r2SCAN+SOC gives monoclinic Ir1 Rh8 Ru1 V2 (space group C2/m, #12) (+2.4% shear strain between [100] and [010]) a mean density of states in a window of roughly ±0.4 eV centred on E_F of 0.887 states/eV per atom.
HISS gives rhombohedral Hg2 S1 Te4 Zn3 (space group R3m, #160) (on the lattice of Cd3Hg2STe4) a calculated energy gap of 0.67 eV.
LDA gives CoGaGe (space group Pnma) (remark: doubtful: it includes the strain energy of another functional's geometry) a heat of formation of -0.23 eV per atom.
PET-MAD-S 1.6+D3(BJ) (machine-learned potential) gives YTaO4 (space group Cmc21) (-3% uniaxial strain along [001]) a mean atomic volume of 12.8 Å³ per atom. Experimentally, unstrained YTaO4 (P2/c) has a volume of 12.21 Å³/atom (diffraction).
WC predicts that tetragonal Ga4 Pd3 Sr2 Zn1 (space group P-4m2, #115) has a mean density of states in a window of roughly ±0.2 eV centred on E_F of 0.526 states/eV per atom.
WC gives Fe3GaSn2 (space group P6/mmm) (remark: not the ground state) a mean density of states in a window of roughly ±0.2 eV centred on E_F of 0.513 states/eV per atom, a degree of spin polarisation around E_F of -45.94 %, a maximum spin magnetic moment on a single atom of 1.767 μB and an orbital magnetic moment μ_L of the most magnetic species of 0.083 μB.
HSE06 gives monoclinic Ca5 Cd1 (space group C2/m, #12) (remark: doubtful: it relaxed to a cell whose proportions differ from the given one's by over 8%) a softest optical mode frequency at q = 0 (negative if unstable) of 42.69 cm-1.
r2SCAN gives rhombohedral Fe1 La2 Li1 O6 (space group R-3, #148) (-1% biaxial strain in the (11-20) plane) (remark: not the ground state; doubtful) a CBM effective mass of 1.48 m₀.
HSE06 gives orthorhombic Be2 Cd3 Se5 (space group Imm2, #44) a calculated energy gap of 2.23 eV.
PET-OMAD-S (machine-learned potential) gives W2Ta3C5 (space group R-3m) (remark: without LO-TO splitting) a highest optical phonon frequency at Γ of 708 cm-1.
MACE-MPA-0 (machine-learned potential) gives PbTe (space group P63/mmc) (+2% uniaxial strain along [0001]) a total energy per atom referenced to zero strain of 2.204 meV per atom and a σ_uniaxial (tensile > 0) of 0.992 GPa.
LAK gives monoclinic Al2 Ga4 N5 P1 (space group Cm, #8) a calculated energy gap of 0.85 eV.
r2SCAN+D3(BJ) predicts that tetragonal Pt4 Sb4 Zr3 (space group I-42m, #121) has a mean atomic volume of 22.9 Å³ per atom.
r2SCAN predicts that GdYIn2Al4 (space group P4/mmm) has a single-crystal elastic constant C13 of 32.35 GPa, a single-crystal elastic constant C33 of 146.4 GPa, a single-crystal elastic constant C44 of 56.98 GPa, a maximum spin magnetic moment on a single atom of 7.118 μB, a Voigt-Reuss-Hill Poisson ratio ν_VRH of 0.185 and an aggregate compressional wave velocity V_P of 5.054 km s⁻¹.
LDA+U predicts that trigonal Mn1 Se1 (space group P-3m1, #164) (-1% biaxial strain in the (0001) plane) has a net magnetic moment μ of 0.00 μ_B/atom.
WC predicts that tetragonal Ba1 Ga6 Ru1 (space group P4/mmm, #123) has a mean density of states in a window of roughly ±0.2 eV centred on E_F of 0.450 states/eV per atom.